DFT results

compound  space group  method  result  expt.
orthorhombic ordered InP0.25Sb0.75  #38  GGA-PBEsol  crystallographic density Dx 5.515 g/cm^3; average nearest-neighbor distance 2.691 Å; a-axis lattice constant 4.494 Å; unit-cell parameter b 9.003 Å; unit-cell parameter c 12.73 Å; average bond length from In to its 4 closest atoms 2.758 Å  -
hexagonal CsNiCl3  #194  GGA-PBE  crystallographic density Dx 3.505 g/cm^3; average nearest-neighbor distance 2.673 Å; a-axis lattice constant 7.363 Å; unit-cell parameter c 6.013 Å; average bond length from Cs to its 12 closest atoms 3.754 Å  a = 7.18, c = 5.93 Å (hexagonal)
monoclinic ScGa2Al3N6  #12  GGA-PBE  crystallographic density Dx 5.141 g/cm^3; average nearest-neighbor distance 2.052 Å; a-axis lattice constant 5.152 Å; unit-cell parameter b 8.943 Å; unit-cell parameter c 5.184 Å; lattice angle β of the conventional cell 109.1 deg  -
monoclinic ordered Sn0.25Ge0.25Si0.5O2  #5  GGA-PBE  crystallographic density Dx 3.213 g/cm^3; average nearest-neighbor distance 1.683 Å; a-axis lattice constant 7.274 Å; unit-cell parameter b 7.257 Å; unit-cell parameter c 7.353 Å; lattice angle β of the conventional cell 90.03 deg  -
Zr2Br3Cl5  P1  PBE+D3(BJ)  crystallographic density Dx 3.364 g/cm^3; average nearest-neighbor distance 2.443 Å; a-axis lattice constant 6.309 Å; unit-cell parameter b 6.490 Å; unit-cell parameter c 7.620 Å; average nearest-neighbor distance for chlorine atoms 2.434 Å  -
monoclinic Re2SbS2  #11  GGA-PBE  crystallographic density Dx 9.891 g/cm^3; average nearest-neighbor distance 2.424 Å; a-axis lattice constant 6.398 Å; unit-cell parameter b 3.159 Å; unit-cell parameter c 9.551 Å; lattice angle β of the conventional cell 103.8 deg  -
monoclinic VMoCoNi3  #5  GGA-PBE  crystallographic density Dx 8.918 g/cm^3; average nearest-neighbor distance 2.531 Å; a-axis lattice constant 4.438 Å; unit-cell parameter b 7.676 Å; unit-cell parameter c 4.422 Å; lattice angle β of the conventional cell 109.2 deg  -
tetragonal SrCaZrRuO6  #82  GGA-PBEsol  crystallographic density Dx 5.554 g/cm^3; average nearest-neighbor distance 2.088 Å; a-axis lattice constant 5.560 Å; unit-cell parameter c 8.046 Å; average bond length from Sr to its 12 closest atoms 2.819 Å; average bond length from Ca to its 12 closest atoms 2.812 Å  -
PbSi5C6  Cm  r2SCAN meta-GGA  crystallographic density Dx 5.081 g/cm^3; average nearest-neighbor distance 1.905 Å; a-axis lattice constant 13.91 Å; unit-cell parameter b 3.174 Å; unit-cell parameter c 6.383 Å; lattice angle β of the conventional cell 103.3 deg  -
monoclinic ordered CaHf0.75Zr0.25S3  #6  GGA-PBEsol  crystallographic density Dx 4.676 g/cm^3; average nearest-neighbor distance 2.559 Å; a-axis lattice constant 8.208 Å; unit-cell parameter b 3.679 Å; unit-cell parameter c 13.78 Å; lattice angle β of the conventional cell 90.08 deg  -
rhombohedral InSc3O6  #146  GGA-PBEsol  crystallographic density Dx 4.854 g/cm^3; average nearest-neighbor distance 2.063 Å; a-axis lattice constant 5.355 Å; unit-cell parameter c 14.29 Å; average bond length from Sc to its 6 closest atoms 2.121 Å  -
C15 LaPt2  -  GGA-PBEsol  crystallographic density Dx 15.08 g/cm^3; average nearest-neighbor distance 2.899 Å; a-axis lattice constant 7.753 Å; average bond length from Pt to its 6 closest atoms 2.741 Å  a = 7.781 Å (diffraction)
tetragonal ordered SrZr0.5Ti0.5O3  #123  GGA-PBEsol  crystallographic density Dx 5.255 g/cm^3; average nearest-neighbor distance 2.142 Å; a-axis lattice constant 5.664 Å; unit-cell parameter c 4.041 Å; average bond length from Sr to its 12 closest atoms 2.841 Å  -
tetragonal ordered Hf0.5Zr0.5SiSe0.25S0.75  #107  GGA-PBE  crystallographic density Dx 6.576 g/cm^3; average nearest-neighbor distance 2.621 Å; a-axis lattice constant 5.016 Å; unit-cell parameter c 16.60 Å; average bond length from S to its 5 closest atoms 2.745 Å; average bond length from Se to its 5 closest atoms 2.758 Å  -
rhombohedral NaLiVBiO6  #146  GGA-PBEsol  crystallographic density Dx 5.392 g/cm^3; average nearest-neighbor distance 1.950 Å; a-axis lattice constant 5.281 Å; unit-cell parameter c 14.76 Å; average bond length from Li to its 3 closest atoms 2.021 Å; average bond length from Na to its 3 closest atoms 2.340 Å  -
orthorhombic IrPd2Ni3Si3  #38  r2SCAN meta-GGA  crystallographic density Dx 9.872 g/cm^3; average nearest-neighbor distance 2.323 Å; a-axis lattice constant 3.578 Å; unit-cell parameter b 10.10 Å; unit-cell parameter c 6.198 Å; average bond length from Pd to its 11 closest atoms 2.663 Å  -
monoclinic ordered NiPdGe0.5Si1.5  #6  GGA-PBEsol  crystallographic density Dx 7.451 g/cm^3; average nearest-neighbor distance 2.347 Å; a-axis lattice constant 5.398 Å; unit-cell parameter b 3.421 Å; unit-cell parameter c 5.880 Å; lattice angle β of the conventional cell 90.06 deg  -
tetragonal ordered Hf0.5Ti0.5GeO4  #82  r2SCAN meta-GGA  crystallographic density Dx 6.987 g/cm^3; average nearest-neighbor distance 1.820 Å; a-axis lattice constant 4.776 Å; unit-cell parameter c 10.41 Å; average bond length from Ge to its 4 closest atoms 1.773 Å  -
orthorhombic Ga3P2N  #36  GGA-PBEsol  crystallographic density Dx 4.732 g/cm^3; average nearest-neighbor distance 2.096 Å; a-axis lattice constant 10.86 Å; unit-cell parameter b 6.236 Å; unit-cell parameter c 5.908 Å; average bond length from N to its 4 closest atoms 1.980 Å  -
TiNb3  Fm-3m  GGA-PBE  crystallographic density Dx 7.622 g/cm^3; average nearest-neighbor distance 2.848 Å; a-axis lattice constant 6.578 Å; average bond length from Nb to its 8 closest atoms 2.848 Å; average bond length from Ti to its 8 closest atoms 2.848 Å  -
monoclinic ordered Mg0.25Zn0.5Cd0.25O  #6  GGA-PBEsol  crystallographic density Dx 5.340 g/cm^3; average nearest-neighbor distance 1.993 Å; a-axis lattice constant 5.745 Å; unit-cell parameter b 3.302 Å; unit-cell parameter c 5.763 Å; lattice angle β of the conventional cell 109.4 deg  -
CuAg3  Pm-3m  r2SCAN meta-GGA  crystallographic density Dx 10.12 g/cm^3; average nearest-neighbor distance 2.822 Å; average bond length from Ag to its 12 closest atoms 2.822 Å; average bond length from Cu to its 12 closest atoms 2.822 Å  -
Rh3Cu2Pd  P-62m  GGA-PBE  crystallographic density Dx 10.87 g/cm^3; average nearest-neighbor distance 2.670 Å; a-axis lattice constant 4.644 Å; unit-cell parameter c 4.435 Å; average bond length from Cu to its 12 closest atoms 2.689 Å; average bond length from Pd to its 12 closest atoms 2.701 Å  -
tetragonal ordered ScTa0.5Nb0.5O4  #82  r2SCAN meta-GGA  crystallographic density Dx 6.206 g/cm^3; average nearest-neighbor distance 1.937 Å; a-axis lattice constant 5.007 Å; unit-cell parameter c 10.50 Å; average bond length from Ta to its 4 closest atoms 1.896 Å; average bond length from Nb to its 4 closest atoms 1.886 Å  -
monoclinic YScTaNbO8  #5  GGA-PBE  crystallographic density Dx 6.220 g/cm^3; average nearest-neighbor distance 1.959 Å; a-axis lattice constant 6.929 Å; unit-cell parameter b 10.91 Å; unit-cell parameter c 5.031 Å; lattice angle β of the conventional cell 131.2 deg  -
cubic Y3Th  #221  r2SCAN meta-GGA  crystallographic density Dx 6.332 g/cm^3; average nearest-neighbor distance 3.589 Å; a-axis lattice constant 5.076 Å; average bond length from Th to its 12 closest atoms 3.589 Å; average bond length from Y to its 12 closest atoms 3.589 Å  -
Mg2SiGeO6  Cm  GGA-PBE  crystallographic density Dx 4.090 g/cm^3; average nearest-neighbor distance 1.829 Å; a-axis lattice constant 11.03 Å; unit-cell parameter b 2.911 Å; unit-cell parameter c 6.437 Å; lattice angle β of the conventional cell 105.5 deg  -
monoclinic ordered H2Mg0.5Cd0.5O2  #12  PBE+D3(BJ)  crystallographic density Dx 3.794 g/cm^3; average nearest-neighbor distance 1.218 Å; a-axis lattice constant 10.86 Å; unit-cell parameter b 3.323 Å; unit-cell parameter c 5.875 Å; lattice angle β of the conventional cell 122.3 deg  -
tetragonal Si2GeC  #115  r2SCAN meta-GGA  crystallographic density Dx 3.879 g/cm^3; average nearest-neighbor distance 2.075 Å; average bond length from Ge to its 4 closest atoms 2.298 Å; average bond length from C to its 4 closest atoms 2.001 Å  -
Cd4Ca4As3PCl4  P-6m2  GGA-PBE  crystallographic density Dx 3.612 g/cm^3; average nearest-neighbor distance 2.694 Å; a-axis lattice constant 9.393 Å; unit-cell parameter c 6.062 Å; average bond length from As to its 5 closest atoms 2.853 Å; average bond length from P to its 5 closest atoms 2.798 Å  -
cubic K2AgInBr6  #225  GGA-PBEsol  crystallographic density Dx 4.087 g/cm^3; average nearest-neighbor distance 2.914 Å; a-axis lattice constant 10.82 Å; average bond length from K to its 12 closest atoms 3.827 Å  -
orthorhombic K4BiSbO5  #38  GGA-PBE  crystallographic density Dx 3.727 g/cm^3; average nearest-neighbor distance 2.292 Å; a-axis lattice constant 6.509 Å; unit-cell parameter b 4.120 Å; unit-cell parameter c 18.85 Å; average bond length from Sb to its 2 closest atoms 1.931 Å  -